Calculated properties

formula; space group; system; theory; remark; formation energy [eV per atom]; measured
rhombohedral GaAsP2Se6; R3; -; r2SCAN+rVV10; doubtful: it includes the strain energy of another functional's geometry; -0.08; -
L12-ordered CuAu3; -; -; DFT-PBEsol; -; -0.03; CuAu3 (phase not stated): formation enthalpy = -16.1 kJ/mol (298 K)
SnSi5; Amm2; -; AM05; doubtful: it includes the strain energy of another functional's geometry; 0.10; -
zinc-blende GaP; F-43m; -; DFT-PBE; -; -0.41; formation enthalpy = -101 kJ/mol, or -0.523 eV/atom
trigonal ZrSn3Se8; P-3m1; -; PBE+D3(BJ); -; -0.57; -
triclinic Al10Sb5PAs4; P1; -; BLYP+D3(BJ); doubtful: it includes the strain energy of another functional's geometry; -0.43; -
orthorhombic SnHfGeSiO8; Pmmm; -; SevenNet-l3i5 (machine-learned potential); -; -2.17; -
orthorhombic La2HfTiO7; Imma; -; PW91; -; -3.52; -
orthorhombic AlBN2; Pmc2_1; -; DFT-PBEsol; -; -1.20; -
trigonal Y3AlIn2N6; P3m1; -; DFT-PBEsol; -; -0.95; -
TiO2-II; Pbcn; -; WC; doubtful: it includes the strain energy of another functional's geometry; -3.13; TiO2 (rutile, P42/mnm): formation enthalpy = -218 kcal/mol (298 K)
FeIrCo12; R-3; -; revTPSS; doubtful: it includes the strain energy of another functional's geometry; 0.03; -
orthorhombic AgTlTe; Pnma; -; DFT (LDA); doubtful: it includes the strain energy of another functional's geometry; -0.10; formation enthalpy = -64 kJ/mol (at 298 K, by electromotive force measurements)
Mg5S4Te; R-3m; -; RPBE; doubtful: it includes the strain energy of another functional's geometry; -1.22; -
tetragonal TaGa3; I4/mmm; -; PET-OMat-S (machine-learned potential); -; -0.16; -
monoclinic WMoO6; Pm; -; DFT (LDA); doubtful: it includes the strain energy of another functional's geometry; -2.27; -
hexagonal GaSe; P6_3/mmc; -; DFT (LDA); doubtful: it includes the strain energy of another functional's geometry; -0.39; GaSe (phase not stated): formation enthalpy = -161.2 kJ/mol
orthorhombic Na2LiS3; Amm2; -; DFT-r2SCAN; doubtful: it includes the strain energy of another functional's geometry; -1.00; -
monoclinic PtSSe; P2_1/m; isolated sheet, number of layers: 1; PBE+D3(BJ); -; -0.27; -
trigonal WSiC2; P3m1; -; PET-OMat-S (machine-learned potential); -; 0.31; -
hexagonal BaSrAu10; P6/mmm; -; DFT-PBE; doubtful: it includes the strain energy of another functional's geometry; -0.43; -
Co2NiSi6; P-3m1; -; DFT-PBEsol; doubtful: it includes the strain energy of another functional's geometry; -0.54; -
tetragonal SrTiO3; I4/mcm; -; RPBE; doubtful; -3.12; SrTiO3 (perovskite, Pm-3m): formation enthalpy = -1653 kJ/mol (galvanic cell measurements)
monoclinic Pd3IrPt2Ge3; Pm; -; DFT-PBE; doubtful: it includes the strain energy of another functional's geometry; -0.36; -